Calculated properties

1. TlIn<sub>2</sub>O<sub>3</sub>(OH)<sub>3</sub> in Pmn2<sub>1</sub>, no. 31: HSE06+D3 calculated minimum direct band gap 2.75 eV, calculated band gap with SOC 2.74 eV, ρ 7.26 g cm⁻³, energy above the lowest-energy combination of other phases 5 meV/atom
2. PdIn<sub>32</sub>Sn<sub>8</sub>S<sub>31</sub> in R3, no. 146: HSEsol calculated minimum direct band gap 2.39 eV, calculated band gap with SOC 2.33 eV, ρ 5.09 g cm⁻³, energy above the lowest-energy combination of other phases 17 meV/atom
3. Hf<sub>2</sub>SnO<sub>5</sub> in P2<sub>1</sub>/c, no. 14: HSE06 calculated minimum direct band gap 3.39 eV, calculated band gap with SOC 3.13 eV, ρ 8.75 g cm⁻³, energy above the lowest-energy combination of other phases 28 meV/atom
4. BaGe<sub>3</sub>SiO<sub>9</sub> in P3, no. 143: HSE06 calculated minimum direct band gap 5.39 eV, calculated band gap with SOC 5.39 eV, ρ 4.82 g cm⁻³, energy above the lowest-energy combination of other phases 9 meV/atom
5. orthorhombic germanium(II) sulfide: HSE06 calculated minimum direct band gap 0.77 eV, calculated band gap with SOC 0.49 eV [measured: smallest direct gap 1.7 eV (single crystal, 20 K, photoreflectance), band gap 1.56 eV (orthorhombic layered alpha-GeS, 300 K, optical absorption)]
6. Mg2VO4 in P4122: HSE06 calculated minimum direct band gap 2.90 eV
7. RbScTe<sub>2</sub> in R-3m, no. 166: HSE06 calculated minimum direct band gap 2.03 eV, calculated band gap with SOC 1.20 eV
8. Cu4SnS4 in Pnma: HSE06 calculated minimum direct band gap 0.58 eV [measured: band gap 0.92 eV]
9. Ba<sub>2</sub>NiNbO<sub>6</sub> in P6<sub>3</sub>mc, no. 186: r2SCAN+U calculated minimum direct band gap 1.41 eV
10. germanium monoarsenide (GeAs) in I4<sub>1</sub>/a, no. 88: HSE06 calculated minimum direct band gap 0.43 eV, calculated band gap with SOC 0.18 eV [measured: GeAs (monoclinic layered, C2/m): band gap 0.8 eV (single crystal, 77 K, scanning tunnelling spectroscopy)]
11. ZnWN<sub>2</sub> in R3m, no. 160: HSE06 calculated minimum direct band gap 2.53 eV, calculated band gap with SOC 0.59 eV
12. orthorhombic sodium metatantalate in Pnma, no. 62: HSE06 calculated minimum direct band gap 4.17 eV, ρ 7.12 g cm⁻³, energy above the lowest-energy combination of other phases -51 meV/atom [measured: band gap 4.0 eV (perovskite, approximate), density 7.127 g/cm³ (single crystal)]